Simulation summary

Task: estimate the DFT-LDA result for the ScAlN2(11-20) surface [R-3m, #166] (9.2 Å thick layer).
Answer: E_vac − E_CBM 3.2 eV

Task: estimate the r²SCAN result for a freestanding sheet of 3R-MoS2 (thickness 1 layer).
Answer: E_vac − E_CBM 4.2 eV
In the lab, MoS2 (P63/mmc) shows an electron affinity of 4 eV.

Task: estimate the r²SCAN result for a (100) film of Mo2SiGe (about 10 Å thick, with V for the outermost Mo).
Answer: DOS within ~0.2 eV of EF 0.730 states/eV per atom

Q: What does MS2 give for the NaGaSe2(101) surface [I4/mcm, #140] (9.9 Å thick layer)?
A: The E_vac − E_CBM is 3.3 eV.

Task: estimate the SevenNet-0 (machine-learned potential) result for the (11-20) surface of ZrSiC2 [R3m] (9.9 Å film).
Answer: γ_surf 1.5 J m⁻²

Task: estimate the PBE+D3(BJ) result for a freestanding sheet of HfVS4 [P2/c, #13] (thickness 1 layer).
Answer: DOS within ~0.2 eV of EF 0.370 states/eV per atom, spin polarization ratio near the Fermi energy 94.13 % and largest atomic spin magnetic moment 1.017 μB

Task: estimate the HSE result for the In2AsSb(11-20) surface [P3m1, #156] (6.7 Å thick layer).
Answer: computed smallest valence-to-conduction band gap at the same k-point 1.665 eV
In the lab, InAs0.50Sb0.50 (alloy, zinc blende, F-43m) shows a band gap of 0.11 eV (film, 5 K, magneto-infrared transmission).

Task: estimate the MACE-MPA-0 (machine-learned potential) result for AlVC2 [P3m1, #156] (remark: without LO-TO splitting).
Answer: highest optical phonon frequency at Γ 771 cm-1